DFT results

Calculations on MgCoGe2O6 (P-1) with r2SCAN+U yield an average volume per atom of 11.0 Å³/atom. Calculations on Cu2ZnMnTe4 (I-42m) with r2SCAN+rVV10 yield an average volume per atom of 26.7 Å³/atom. Calculations on Sr4NiGa3 (Pmm2) with DFT-r2SCAN yield an average volume per atom of 29.9 Å³/atom. Calculations on Sc3PtAl3Si2 (P-62m) with DFT-r2SCAN yield an average volume per atom of 17.1 Å³/atom. Calculations on CuC3N3H4Cl (P-1) with r2SCAN+rVV10 yield an average volume per atom of 10.7 Å³/atom. Experiment gives CuC3N3H4Cl (P-1) a volume of 11.39 Å³/atom (203 K, diffraction). Calculations on MgTi5Ir6 (Immm) with DFT-r2SCAN yield an average volume per atom of 14.9 Å³/atom. Calculations on body-centered cubic Nd with DFT-r2SCAN yield an average volume per atom of 35.9 Å³/atom. Experimentally, Nd (P63/mmc) has a volume of 34.18 Å³/atom (diffraction). Calculations on ZrPd6Sb (P4/mmm) with DFT-r2SCAN yield an average volume per atom of 16.1 Å³/atom.